DFT results

KInF3 (R-3) by SevenNet-l3i5 (machine-learned potential) => shear modulus (Hill average) 10.63 GPa, Young's modulus (Hill average) 28.47 GPa, elastic constant C11 50.45 GPa, elastic constant C12 28.17 GPa, elastic constant C13 19.83 GPa, elastic constant C33 36.82 GPa
YTaN2O(010) surface (Pmc2_1), film thickness 10.9 Å by HISS => calculated smallest direct gap 3.508 eV [measured: bulk YTaN2O (alloy, Pnma): band gap = 2.1 eV (diffuse reflectance)]
LaZnSi(11-20) surface (P-6m2), film thickness 23.0 Å by AM05 => density of states within about 0.2 eV of the Fermi level 0.815 states/eV per atom
MnAu4Al2 (I4/mmm) by PBEsol => lattice constant a 5.896 Å, lattice constant c 6.814 Å
K2FeO6I (Fm-3m), neutral Fe antisite on the I site, 40-atom simulation cell, with respect to the elemental phases by PBEsol (remark: not the ground state) => formation energy -0.03 eV
Cd2Sn3ZnO6 (Cm), neutral Cu interstitial defect, 24-atom simulation cell, with respect to the elemental phases by r2SCAN+rVV10 => formation energy 1.54 eV
Y6AlTe2(10-10) surface (P-62m), film thickness 7.1 Å by LDA (remark: doubtful: it includes the strain energy of another functional's geometry) => surface energy 0.88 J/m²
HoOH(110) surface (F-43m), film thickness 5.5 Å by r2SCAN => ionization potential 4.47 eV
zinc silicate-V (Imma), substitutional Cu on the Si site, 1/4 substitution by AM05 (remark: doubtful: the moment doesn't fit the electron count, so bands are partly filled on this k-mesh) => net spin moment of the cell 2.695 μB, largest spin moment on one atom 0.774 μB
Fe4Pt3Ni (P4/mmm), (110) surface, 5.6 Å film by HSE06 => density of states within about 0.2 eV of the Fermi level 0.341 states/eV per atom, spin polarisation near the Fermi level -27.54 %, largest spin moment on one atom 3.563 μB
dinickel boride (Ni2B) (Pnma), (001) surface plane, film thickness 9.3 Å by PBEsol => surface energy 2.49 J/m²
Ca2Pd3Ag (R-3m) by optPBE-vdW => bulk modulus 84 GPa